Task: estimate the GGA-PBEsol result for rock-salt niobium carbide in Fm-3m.
Answer: bulk modulus B0 322 GPa
Measurements on it find a bulk modulus of 296 GPa.

Task: estimate the PET-OMAD-S (machine-learned potential) result for GePt2SiTi2 in P-4m2 (remark: doubtful).
Answer: mean phonon thermal conductivity κph at a temperature of 300 K 23.18 W/mK, phonon thermal conductivity perpendicular to the c-axis at 300 K 23.54 W/mK, lattice thermal conductivity κL along c at 300 K 22.45 W/mK and isotopically pure lattice thermal conductivity κ_pure at 300 K, averaged over x, y and z 23.85 W/mK

Q: What does GW (G₀W₀@PBE) give for rock-salt strontium telluride in Fm-3m (at 1 gigapascals)?
A: The calculated smallest direct gap is 3.485 eV.
As measured, SrTe (Fm-3m) at ambient pressure has a smallest direct gap of 3.6 eV (optical spectroscopy).

Q: What does GGA-PBEsol give for CoAsS (cobalt sulfarsenide) in P213?
A: The average volume per atom is 13.9 Å^3/atom.
In the lab, CoAsS (Pca21) shows a volume of 14.49 Å³/atom (diffraction).